orthorhombic HfO2 (hafnium oxide) (Pbcn, orthorhombic) was studied in HSE06, where its calculated direct gap Eg^dir equals 6.47 eV and its calculated Eg^SOC equals 6.41 eV. Experimentally, HfO2 (phase not stated) has a smallest direct gap of 5.9 eV and a band gap of 5.8 eV (approximate value).

HgGa4Sb4Te (Imm2) was studied in HSE06, where its calculated direct gap Eg^dir equals 0.61 eV and its calculated Eg^SOC equals 0.36 eV.

monoclinic yttrium zirconium oxide (Y2ZrO5) (P2_1/c, monoclinic) was studied in HSE06, where its calculated direct gap Eg^dir equals 5.53 eV.

wolframite-type manganese molybdate was studied in r2SCANh, where its calculated direct gap Eg^dir equals 2.34 eV, its mass per unit volume equals 5.28 g/cm3 and its energy above the convex hull of competing phases equals -89 meV atom⁻¹. In experiments on MnMoO4 (monoclinic, C2/m), the density is 4.05 g/cm³ (298 K).

Within HSE06, AgMg2InS4 (Pmn21) is found to have a calculated direct gap Eg^dir of 2.90 eV.

orthorhombic sodium aluminum titanium oxide (NaAl5Ti2O12) (Pbam, orthorhombic) was studied in HSE06, where its calculated direct gap Eg^dir equals 4.61 eV, its mass per unit volume equals 3.66 g/cm3 and its energy above the convex hull of competing phases equals -6 meV atom⁻¹. When it is measured, the density is 3.6 g/cm³ (single crystal, X-ray density, Weissenberg X-ray diffraction).

ScInF6 (R-3) was studied in HSE06, where its calculated direct gap Eg^dir equals 8.37 eV.

anti-K2NiF4-type Bi2Ba4O was studied in HSE06, where its calculated direct gap Eg^dir equals 1.06 eV and its calculated Eg^SOC equals 0.48 eV.

Hf3N4 (Cmcm) was studied in r²SCAN, where its calculated direct gap Eg^dir equals 0.54 eV. As measured, Hf3N4 (I-43d) has a band gap of 1.8 eV (at an unstated temperature, by x-ray absorption and emission).

rhombohedral lanthanum bismuth oxide (LaBiO3) (R3c, rhombohedral) was studied in HSE06, where its calculated direct gap Eg^dir equals 4.50 eV.

Within HSE06, tetragonal sodium barium tantalum oxide (Na2BaTa2O7) (I4/mmm, tetragonal) is found to have a calculated direct gap Eg^dir of 3.92 eV.

Within HSE06, Sm2O3 (Immm) (remark: 4f levels left out) is found to have a calculated direct gap Eg^dir of 4.91 eV and a calculated Eg^SOC of 4.65 eV. In the lab, Sm2O3 (cubic, Ia-3) shows a band gap of 5.0 eV. In the lab, Sm2O3 (phase not stated) shows a band gap of 5.0 eV.

Within HSE06, rhombohedral thallium tungsten oxide (Tl6WO12) (R-3, rhombohedral) is found to have a calculated direct gap Eg^dir of 1.37 eV and a calculated Eg^SOC of 1.35 eV.

Within HSE06, rhombohedral Tl2HfB2O6 (R-3m, rhombohedral) is found to have a calculated direct gap Eg^dir of 4.82 eV and a calculated Eg^SOC of 4.52 eV.

wolframite-type magnesium molybdate (P2/c, monoclinic) was studied in HSE06, where its calculated direct gap Eg^dir equals 3.94 eV. When MgMoO4 (C2/m) is measured, the optical gap is 4.97 eV (the energy at which the edge's Urbach tails converge, from 100 to 500 K, by optical absorption, on a single crystal).

rhombohedral CaSb2Te4 (R-3m, rhombohedral) was studied in HSE06, where its calculated direct gap Eg^dir equals 1.40 eV, its calculated Eg^SOC equals 0.96 eV, its mass per unit volume equals 5.34 g/cm3 and its energy above the convex hull of competing phases equals 41 meV atom⁻¹.

CaSi2O5 (P-1) was studied in HSE06, where its calculated direct gap Eg^dir equals 7.27 eV.

KTP-type silver titanyl phosphate was studied in HSE06, where its calculated direct gap Eg^dir equals 4.20 eV and its calculated Eg^SOC equals 4.11 eV.

CuBeGaSe3 (C2221) was studied in HSE06+D3, where its calculated direct gap Eg^dir equals 2.35 eV, its calculated Eg^SOC equals 2.28 eV, its mass per unit volume equals 5.38 g/cm3 and its energy above the convex hull of competing phases equals 26 meV atom⁻¹.

Within HSE06, CaRe2O8 (P-3m1) is found to have a calculated direct gap Eg^dir of 5.50 eV.

Within HSE06, rhombohedral rubidium platinum sulfide (RbPt2S3) (R-3m, rhombohedral) is found to have a calculated direct gap Eg^dir of 2.25 eV, a calculated Eg^SOC of 2.14 eV, a mass per unit volume of 6.42 g/cm3 and an energy above the convex hull of competing phases of -57 meV atom⁻¹.

Within HSE06, tetragonal iridium germanide (Ir4Ge5) (P-4c2, tetragonal) is found to have a calculated direct gap Eg^dir of 0.49 eV.

Within HSE06, monoclinic BiTeO4 (Cc, monoclinic) is found to have a calculated direct gap Eg^dir of 3.93 eV and a calculated Eg^SOC of 3.62 eV.

Within HSE06, pyrochlore calcium pyroantimonate is found to have a calculated direct gap Eg^dir of 1.44 eV.